{"formula": "α-Al2O3", "sg": "R-3c", "xc": "PET-MAD-S 1.6 (machine-learned potential)", "minimum optical phonon frequency ω_min at the Γ point (imaginary modes negative) [cm^-1]": 302.6}
{"formula": "Heusler SnAg2Li", "xc": "r2SCAN meta-GGA", "volume per atom [Å³/atom]": 18.1, "measured": "volume = 17.90 Å³/atom (293 K, diffraction)"}
{"formula": "GeO2", "sg": "C2/c", "case": "biaxially strained by +0.8% in the (001) plane", "xc": "PET-OMat-S (machine-learned potential)", "volume per atom [Å³/atom]": 16.9, "measured": "unstrained GeO2 (P42/mnm): volume = 9.22 Å³/atom (diffraction)"}
{"formula": "ScI3O9", "sg": "P6_3", "xc": "SevenNet-0 (machine-learned potential)", "elastic stiffness constant C44 [GPa]": 9.48, "νH": 0.250, "longitudinal acoustic velocity (polycrystalline average) [km s⁻¹]": 2.750, "isotropic aggregate VS [km s⁻¹]": 1.588, "Debye temperature from elastic constants [K]": 205.6}
{"formula": "Hf3Zr3O2", "sg": "C2", "case": "-2% biaxial strain in the (001) plane", "xc": "DFT (PBE)", "volume per atom [Å³/atom]": 17.4}
{"formula": "delafossite RhCuO2", "case": "uniaxial strain ∥ [1-100]: +1.6%, transverse dimensions constant", "xc": "r2SCAN meta-GGA", "remark": "doubtful", "conduction-band effective mass [m_e]": 0.57}
{"formula": "Al3Ga2SbAs4", "sg": "I-4m2", "xc": "GFN1-xTB (tight binding)", "minimum optical phonon frequency ω_min at the Γ point (imaginary modes negative) [cm^-1]": -27.08}
{"formula": "NiCoMnSi", "sg": "F-43m", "xc": "DFT (PBE)", "total magnetic moment per atom [μB/atom]": 1.16}